Calculated properties

Calculations on Au2Bi3 (0001) [P63/mmc, #194] (thickness t = 6.7 Å) with r2SCAN yield a mean distance to the nearest neighbour of 2.959 Å, a distance between the film's outermost nuclei of 4.598 Å and a shortest distance between two atoms of 2.903 Å.

With BEEF-vdW, we obtain for Ir8Pd (001) [I4/mmm, #139] (thickness t = 7.7 Å) a density of states within about 0.2 eV of the Fermi level of 1.409 states/eV per atom.

With vdW-DF-cx, we obtain for niobium-site molybdenum in Cr3FeNb2 [R-3m, #166] (substitution level 1/8) (remark: doubtful: it includes the strain energy of another functional's geometry) a substitution energy of 0.4 eV.

With HSE06, we obtain for a neutral native lanthanum interstitial in Ag2InLa5 [I4/mcm, #140] (32-atom supercell) a density of states within about 0.4 eV of the Fermi level of 0.924 states/eV per atom.

With HSE06, we obtain for Ba4Ca2SnGeTe8 [C2/m] (remark: doubtful) a hole mass (harmonic mean over directions) of 0.857 m_e.

With PBEsol, we obtain for CaGa4V2 [I4/mmm, #139] a density of states within about 0.2 eV of the Fermi level of 0.719 states/eV per atom, a shear modulus (Hill average) of 75.54 GPa, a Young's modulus (Hill average) of 184.8 GPa, an elastic constant C11 of 185.4 GPa, an elastic constant C12 of 87.50 GPa and an elastic constant C13 of 63.47 GPa.

Calculations on chalcopyrite zinc germanium phosphide [I-42d, #122] with r2SCAN yield a volume of 20 Å³/atom. In experiments on ZnGeP2 (I-42d), the volume is 20.05 Å³/atom (diffraction).

With HSE06, we obtain for a neutral O interstitial in Ca3Ag4Al7 [P-1] (28-atom cell) a density of states within about 0.4 eV of the Fermi level of 0.302 states/eV per atom.

Calculations on Co5Ni4Cu3 [Cm] with MACE-MPA-0 (machine-learned potential) yield a formation energy of 0.1 eV/atom.

Calculations on Ni2RuSi4W2 (11-20) [P3m1, #156] (thickness t = 3.9 Å) with HISS (remark: doubtful: the average over energy may be far from the value at the Fermi level itself, and can even change the other way) yield a density of states within about 0.2 eV of the Fermi level of 0.315 states/eV per atom.

Calculations on BiTe2Y3 [C2/m, #12] with BEEF-vdW yield a computed band gap of 0.0 eV.

With PBEsol, we obtain for a film, in (110) orientation, of AgCuLaY (roughly 8 angstroms thick) a lattice constant a of 5.007 Å, a lattice constant b of 7.338 Å, a mean distance to the nearest neighbour of 2.924 Å and a height between the outermost atoms of 5.134 Å.

Calculations on Co3NiPt2Si3 [P3m1, #156] with r2SCAN yield an elastic constant C33 of 298.9 GPa, an elastic constant C44 of 97.88 GPa, a Poisson's ratio (Hill average) of 0.327, a longitudinal speed of sound in a polycrystal of 5.675 km/s, a transverse speed of sound in a polycrystal of 2.878 km/s and an elastic Debye temperature of 407.6 K.

With HSEsol, we obtain for CrCsTe2 (11-20) [R-3m, #166] (thickness t = 6.2 Å) a largest spin moment on one atom of 3.708 μB.

With r2SCAN, we obtain for a neutral Pd interstitial in PbPdF4 [I4/mcm] (24-atom cell, from the pure elements) a formation energy of 2.2 eV.

Calculations on Al substituting for Si in V3C2Si [P63/mmc] (1 in 8) with PBEsol yield a density of states within about 0.4 eV of the Fermi level of 0.647 states/eV per atom.